Benchmark for EuRh3B2 (P6/mmm)

Volume: expt.: 13.03 Å³/atom (diffraction) | calculated: PBE 13.49 Å³/atom; r²SCAN 13.3 Å³/atom